Calculated properties

- CaCo2Si2 in I4/mmm: r2SCAN, quasi-harmonic to first order r²SCAN orientation-averaged coefficient of linear thermal expansion at 300 K 9.9 ppm/K, mean linear CTE (300–1000 K, r2SCAN) 10.9 ppm/K, r2SCAN-calculated mean Grüneisen constant at 300 K 1.38, α$_{V}$ B$_{T}$ (300 K, r²SCAN) 3.36 MPa/K
- La$_{6}$Ir$_{2}$O in P2$_{1}$/c: r2SCAN meta-GGA bulk modulus 54 GPa
- MnSn(BO$_{3}$)$_{2}$ in R-3: r2SCAN+U G-modulus 73 GPa, Young's modulus E 189 GPa
- Dy$_{6}$Mn$_{23}$ in Fm-3m: r2SCAN meta-GGA (remark: 4f moments left out) maximum local magnetic moment 3.83 μ_B, saturation magnetization 0.79 T, absolute value of the spin polarization at E$_{F}$ 82 % [measured: saturation moment per atom 1.78 μB]
- K$_{8}$Sb$_{2}$Se in Immm: r2SCAN meta-GGA crystallographic density D$_{x}$ 2.48 g/cc, energy relative to the most stable decomposition products 24 meV atom⁻¹, cohesive energy (E$_{coh}$) 2.05 eV/atom
- ScZr2N in Cmmm: r2SCAN meta-GGA ΔE$_{f}$ -0.99 eV/atom
- Zr2TlC in P63/mmc: r2SCAN meta-GGA calculated VBM–CBM gap 0.00 eV
- ScWO$_{4}$ in Cmmm: r2SCAN+U magnetic moment 0.00 μB/atom
- orthorhombic CdP$_{2}$: the RPA on formation and cohesion (on r2SCAN's orbitals) E$_{coh}$ (RPA) 2.71 eV/atom, ACFDT-RPA formation energy -0.15 eV/atom
- NaRhO$_{2}$ in P6$_{3}$/mmc: HSE06 hybrid DFT calculated VBM–CBM gap 3.07 eV [measured: NaRhO2 (R-3m): band gap 1.8 eV (298 K, UV-vis diffuse reflectance)]
- SnSiTe$_{3}$(0001) surface in P-31m: r2SCAN meta-GGA work function 4.94 eV
- Rb$_{2}$AsS$_{3}$ in P2$_{1}$/c: r2SCAN meta-GGA cell volume per atom 35.8 Å3/atom
- BaZn(BO$_{3}$)F in P-6: r2SCAN meta-GGA crystallographic density D$_{x}$ 4.89 g/cc, energy relative to the most stable decomposition products 8 meV atom⁻¹, cohesive energy (E$_{coh}$) 5.54 eV/atom
- Ti$_{2}$Ta$_{3}$B$_{6}$ in Cmmm: r2SCAN meta-GGA crystallographic density D$_{x}$ 10.27 g/cc, energy relative to the most stable decomposition products 26 meV atom⁻¹, cohesive energy (E$_{coh}$) 7.34 eV/atom, DOS at the Fermi level 0.18 per eV per atom
- YIrAl in Pnma: r2SCAN meta-GGA ΔE$_{f}$ -1.01 eV/atom
- CaB$_{2}$C$_{6}$ in Cmmm: HSE06 hybrid DFT calculated VBM–CBM gap 0.00 eV
- KSrP in Pnma: HSE06 hybrid DFT calculated smallest direct gap 2.20 eV
- AgTiF$_{6}$ in P-1: r2SCAN meta-GGA G-modulus 14 GPa, Young's modulus E 35 GPa
- mullite-type Bi$_{2}$Al$_{4}$O$_{9}$: the RPA on the volume (on r2SCAN's orbitals) RPA equilibrium volume 12.02 Å3/atom [measured: volume 11.91 Å³/atom (300 K, diffraction)]
- wurtzite AlN: HSE06 hybrid DFT calculated VBM–CBM gap 5.62 eV [measured: band gap 6.2 eV (2H, direct)]
- Sr2NiRh2 in Cmce, (021) surface: DFT (PBEsol) work function 2.25 eV
- MnCo2Al4 in R-3m: r2SCAN meta-GGA G-modulus 92 GPa, Young's modulus E 227 GPa
- NaCuSe2 in Cccm, (110) surface: r2SCAN meta-GGA work function 4.40 eV
- antiperovskite Fe$_{3}$RhN: r2SCAN meta-GGA cell volume per atom 11.3 Å3/atom
- Dy$_{2}$Sn$_{2}$O$_{7}$ in Fd-3m: derived from DFT (r2SCAN) (remark: 4f levels left out) r²SCAN bandgap before the G₀W₀ correction 3.66 eV
- Cs$_{2}$CaBr$_{4}$ in I4/mmm: r2SCAN+rVV10 magnetic moment 0.00 μB/atom
- RbK2Ag3Sb2 in R-3m, #166: AFQMC on cohesion (with the RPA's size correction) AFQMC cohesive energy 2.486 eV/atom, proportion of the cohesion energy arising from correlation effects 59 %
- Fe$_{2}$VSi in Fm-3m: r2SCAN meta-GGA crystallographic density D$_{x}$ 7.10 g/cc, energy relative to the most stable decomposition products -21 meV atom⁻¹, cohesive energy (E$_{coh}$) 5.03 eV/atom, DOS at the Fermi level 0.36 per eV per atom
- NbPS in Immm, compare: mixture: BEEF-vdW BEEF-vdW formation energy -0.814 eV/atom, BEEF-vdW ensemble spread in E$_{form}$ 0.099 eV/atom, spread in the energy relative to the mixture of competing phases 20 meV atom⁻¹, fraction of the ensemble in which it is lower in energy than the mixture of competing phases 0.00 %
- ordered AlSb$_{0.5}$P$_{0.5}$ in I-42d: r2SCAN meta-GGA bulk modulus 71 GPa
- Sr$_{4}$Pd$_{3}$P in Pmm2: the RPA on formation and cohesion (on r2SCAN's orbitals) E$_{coh}$ (RPA) 3.27 eV/atom, ACFDT-RPA formation energy -0.75 eV/atom
- CeFe4Sb12 skutterudite: r2SCAN meta-GGA cell volume per atom 22.4 Å3/atom